GFN1-xTB (tight binding) gives In₅P₄Sb (#160) (-2% biaxial strain in the (0001) plane) a mean atomic volume of 27.3 Å3/atom. Experiment gives unstrained SrSn2As2 (R-3m) a volume of 27.27 Å³/atom (diffraction). revPBE+D3(BJ) gives SrSn₂As₂ (#166) (-0.8% biaxial strain in the (0001) plane) a mean atomic volume of 26.5 Å3/atom. PBE predicts that ScZr3Al12 (P4mm) has a mean atomic volume of 17.5 Å3/atom. PBE gives Co6Pd14Bi7 (R-3) a net spin moment of 0.42 μB per atom. In experiments on PbTiO3 (P4mm), the formation enthalpy is -1198.7 kJ/mol, or -2.4847 eV/atom (macedonite, 298.15 K). PBE predicts that tetragonal PTO has an enthalpy of formation of -2.31 eV per atom. PBEsol gives a two-dimensional crystal of HfSnSe₄ (on the lattice of HfSnS4) (remark: doubtful) a density of states within about 0.2 eV of the Fermi energy of 0.198 states/eV per atom. HSE06@PBE predicts that SrSnS₃ (#160) has a computed minimum direct energy gap of 0.925 eV. In the lab, unstrained GeO2 (rutile, P42/mnm) shows an optical gap of 5.35 eV (direct-allowed transition). PBE predicts that rutile GeO2 (P42/mnm) (-0.5% biaxial strain in the (001) plane) has a computed minimum direct energy gap of 1.673 eV. PBE predicts that Rb₂ZrWCl₆ (#164) has an electron band mass of 0.09 mₑ. GFN1-xTB (tight binding) predicts that Mo3WS8 (Imm2) (+1.5% uniaxial strain along [001], other dimensions held) has an electron band mass of 0.80 mₑ. When CuGaO2 (R-3m) at ambient pressure is measured, the volume is 11.32 Å³/atom (diffraction). PBE+D3(BJ) predicts that copper gallium oxide (#107) (at 8 GPa) has a mean atomic volume of 11.5 Å3/atom. In the lab, unstrained Nb2O5 (C2/c) shows a volume of 11.91 Å³/atom (diffraction). SevenNet-0+D3(BJ) (machine-learned potential) gives niobium(V) oxide (#59) (+1.5% biaxial strain in the (010) plane) a mean atomic volume of 14.7 Å3/atom. MACE-MPA-0 (machine-learned potential) predicts that Fe₂PtPd₃Ni₆ (#25) has an enthalpy of formation of -0.05 eV per atom. In experiments on Te (P3221), the bulk modulus is 23.02 GPa (hexagonal). r2SCAN predicts that trigonal tellurium has a bulk modulus B0 of 16 GPa. GFN1-xTB (tight binding) gives wurtzite gallium(III) phosphide (-1% biaxial strain in the (10-10) plane) a strain energy of 2.033 meV per atom and a mean biaxial stress (tension positive) of -1.475 GPa. PBE predicts that CaGa₂Si₂O₈ (#165) has a reciprocal of the direction-averaged inverse hole effective mass of 2.843 mₑ. PBE predicts that Pb₂TiMnO₆ (#123) has an a-axis length of 3.937 Å, a unit-cell edge length c of 7.806 Å, a density of 8.416 g/cm3 and a mean nearest-neighbor separation of 2.101 Å. PBE predicts that PtPd₂Ni₃Si₃ (#38) has an enthalpy of formation of -0.63 eV per atom. PBE gives LaSbSc₂O₆ (#155) a computed minimum direct energy gap of 1.101 eV. PBE predicts that wurtzite magnesia (#186) (+3% biaxial strain in the (11-20) plane) has a reciprocal of the direction-averaged inverse hole effective mass of 1.040 mₑ, a strain energy of 11.73 meV per atom and a mean biaxial stress (tension positive) of 5.255 GPa. Experiment gives SiO2 (P3221) a volume of 12.55 Å³/atom (diffraction). Tersoff (force field) gives SiO2 (Pna21) a mean atomic volume of 15.8 Å3/atom. AM05 predicts that CuFeRh2F12 (P-1) has a largest atomic spin magnetic moment of 4.002 μB. WC predicts that TaNbO5 (I4mm) (at 6 GPa) (remark: doubtful) has a reciprocal of the direction-averaged inverse hole effective mass of 1.462 mₑ. PET-OMAD-S (machine-learned potential) gives HgZnS₂ (#160) (remark: without LO-TO splitting) a highest optical phonon frequency at Γ of 323 cm-1.